Computed values

AsTaF8 (Cmmm), under 1 GPa pressure / optB88-vdW (remark: doubtful) / hole mass (harmonic mean over directions): 2.607 m_e
GaSi3 (Fm-3m) / r²SCAN (remark: doubtful) / density of states within about 0.2 eV of the Fermi level: 0.447 states/eV per atom / mean Fermi velocity: 13.41 10⁵ m/s
Ti3Co5 (Im-3m) / r²SCAN (remark: doubtful: it includes the strain energy of another functional's geometry) / formation energy: -0.2 eV/atom
Sc5InN6 (P-3m1) / r²SCAN / elastic constant C13: 95.48 GPa / elastic constant C33: 427.1 GPa / elastic constant C44: 130.3 GPa / Poisson's ratio (Hill average): 0.214 / longitudinal speed of sound in a polycrystal: 8.958 km/s / transverse speed of sound in a polycrystal: 5.405 km/s
2H-Si0.5Ge0.5 / PET-OMAD-S (machine-learned potential) / volume: 21 Å³/atom
PbAl2HfO6 (R32) / r²SCAN / calculated band gap: 2.8 eV
SnGe2O6 (C222) / PBEsol0 / calculated smallest direct gap: 4.957 eV
YFe2 (P63/mmc), under biaxial strain of +1.5% in the (0001) plane / GGA-PBEsol / net magnetic moment: 1.0 μB/atom; vs measured: unstrained YFe2 (Fd-3m): net moment 0.967 μB/atom (at 4.2 K)
ordered Zr0.5Ti0.5As (P3m1), P3m1-ordered, unlike-pair fraction 23% / PET-OMat-S (machine-learned potential) / formation energy: -1.0 eV/atom
Pb2BiTaO6 (Pmm2), at 1.5 GPa / GGA-PBEsol (remark: doubtful) / hole mass (harmonic mean over directions): 1.232 m_e
Sr2Bi2Te5 (P-3m1) / rVV10 / density of states within about 0.2 eV of the Fermi level: 1.022 states/eV per atom
AuBr (Fm-3m) / GGA-PBEsol (remark: doubtful) / volume: 23 Å³/atom; vs measured: AuBr (I41/amd): volume 27.85 Å³/atom (diffraction)
HfGe2SiO8 (Cmmm) / GGA-PBEsol / bulk modulus: 236 GPa
Ti5SiN8 (F-43m) / GGA-PBE / calculated band gap: 0.4 eV
Pb2AsVO6 (P4/mmm) / GGA-PBEsol / density of states at the Fermi level: 0.244 states/eV per atom / spin polarisation near the Fermi level: 63.19 % / largest spin moment on one atom: 0.837 μB
PbSi4C5 (I-4) / GGA-PBEsol / density: 5.464 g/cm³ / mean distance to the nearest neighbour: 1.922 Å / lattice constant a: 7.132 Å / lattice constant c: 4.536 Å / mean distance from the Pb site to its 4 nearest neighbours: 2.223 Å